Computed values

DFT-r2SCAN predicts that Ca2YPt4Ga3 (P-4m2) has a shear modulus of elasticity of 26.7 GPa, an E of 73.6 GPa, a Poisson's ratio of 0.38, a volumetric mass density of 9.57 g/cm^3, a modulus of hydrostatic compression of 98.0 GPa and an A^U of 0.34.
r2SCAN+rVV10 gives SiP4H8 (P21/c) an electron band mass of 1.50 m_e.
DFT-r2SCAN gives Zr3TiN4 (Pm-3m) a mean Bader basin volume V_Bader of Zr of 11.1 Å^3, a mean Bader basin volume V_Bader of Ti of 9.1 Å^3 and a mean Bader basin volume V_Bader of N of 12.5 Å^3.
DFT-r2SCAN gives BeF2 (P6222) a r²SCAN bandgap excluding SOC of 8.96 eV.
DFT-r2SCAN predicts that Ca2TaWN5 (Cmc21) has a SOC-corrected cohesive energy of 5.95 eV/atom.
DFT-HSE06 gives Nb4Co5Bi5 (I-4) a calculated Eg of 1.3 eV.
DFT-r2SCAN predicts that Cu2FeInS4 (I-42m) has a mean Bader basin volume V_Bader of Cu of 13.7 Å^3, a mean Bader basin volume V_Bader of Fe of 12.4 Å^3, a mean Bader basin volume V_Bader of In of 18.3 Å^3 and a mean Bader basin volume V_Bader of S of 24.8 Å^3.
DFT-r2SCAN predicts that YScZr2N4 (Imma) has an unscreened free-carrier plasma energy ħω_p of 5.82 eV, a smallest principal value of unscreened ħω_p of 5.57 eV, a lowest plasmon energy of 2.37 eV, a transparency bandwidth above the plasmon resonance of 0.43 eV, a LSPR quality factor −ε′/ε″ (λ = 633 nm) of 4.2 and a fraction of incident sunlight absorbed by an opaque specimen of 31 %.
DFT-r2SCAN gives Ag2Te4O11 (P-1) a 2p-projected electron count per O site in the occupied bands of 5.0 and a DOS-weighted average of E − E_VBM over occupied O 2p states of -3.44 eV.
DFT-r2SCAN predicts that RbNdO2 (R-3m) has a basal-plane hole effective mass of 2.3 m_e and a c-axis hole effective mass of 4.1 m_e.
r2SCAN+rVV10 gives C5H11NO5S (P-1) a ΔE(VB1–VB2) of 0.01 eV.
DFT-HSE06 gives C17H15CuNO4 (P-1) a largest absolute integrated magnetization in any Cu atomic sphere of 0.76 μ_B.
r2SCAN+rVV10 predicts that La3RhNTe (P21/m) has a g(EF) of 0.50 per eV per atom.
r2SCAN+rVV10 predicts that C12H14N4NiO6 (P-1) has a second-order elastic constant C24 of 2.3 GPa, a second-order elastic constant C25 of -3.8 GPa, a second-order elastic constant C26 of -4.9 GPa, a second-order elastic constant C34 of -1.5 GPa, a second-order elastic constant C35 of -13.9 GPa and a second-order elastic constant C36 of -5.0 GPa.
DFT-r2SCAN gives Li7Pb2 (P-3m1) a shear modulus of elasticity of 20.5 GPa, an E of 48.7 GPa, a Poisson's ratio of 0.19, a volumetric mass density of 4.63 g/cm^3, a modulus of hydrostatic compression of 25.9 GPa and an A^U of 1.5. When Li7Pb2 (hexagonal, P321) is measured, the density is 4.59 g/cm³ (X-ray density, X-ray diffraction).
DFT-r2SCAN gives Ba3MgAg2 (P4/mmm) a formation energy from the elements of -0.2 eV/atom.
DFT-HSE06 gives Rb3La2NdTe6 (C2/m) (remark: 4f levels left out) a calculated Eg of 2.1 eV.
DFT-r2SCAN predicts that UCoAl4 (P-62m) has an atomic volume of 16 Å^3/atom. Experimentally, it has a volume of 16.61 Å³/atom (293 K, diffraction).
DFT-r2SCAN predicts that CaRhSbO6 (P-31c) has a 4d-projected electron count per Rh site in the occupied bands of 6.7, a Rh 4d-band center vs. EF (occupied states) of -4.08 eV, a 5s-projected electron count per Sb site in the occupied bands of 0.7, a Sb 5s-band center vs. EF (occupied states) of -8.21 eV, a 5p-projected electron count per Sb site in the occupied bands of 1.0 and a Sb 5p-band center vs. EF (occupied states) of -5.19 eV.
r2SCAN+rVV10 gives RbPuVS4 (P21/m) a Pu spin moment magnitude (with SOC) of 4.58 μ_B, a V spin moment magnitude (with SOC) of 0.86 μ_B and a net spin magnetisation including spin-orbit coupling of 5.85 μB per formula unit.
r2SCAN+U predicts that CrPuO3 (Pnma) has a 3d-projected electron count per Cr site in the occupied bands of 4.1, a DOS-weighted average of E − E_VBM over occupied Cr 3d states of -3.60 eV, a 6d-projected electron count per Pu site in the occupied bands of 1.2, a DOS-weighted average of E − E_VBM over occupied Pu 6d states of -5.14 eV, a 5f-projected electron count per Pu site in the occupied bands of 5.2 and a DOS-weighted average of E − E_VBM over occupied Pu 5f states of -0.91 eV.
DFT-r2SCAN predicts that Na2N2O3·H2O (Pbcm) has a c-axis hole effective mass of 2.1 m_e, a b-axis hole effective mass of 8.6 m_e and a hole effective mass along the a axis of 24 m_e.
DFT-r2SCAN predicts that Ag5BiS6 (C2/m) has an unscreened free-carrier plasma energy ħω_p of 3.13 eV, a smallest principal value of unscreened ħω_p of 1.43 eV, a lowest plasmon energy of 2.42 eV, a transparency bandwidth above the plasmon resonance of 0.00 eV, a LSPR quality factor −ε′/ε″ (λ = 633 nm) of 0.15 and a fraction of incident sunlight absorbed by an opaque specimen of 50 %.
DFT-r2SCAN gives Rh13Pt3 (Amm2) an average Bader charge of Rh of 0.06 e and an average Bader charge of Pt of -0.28 e.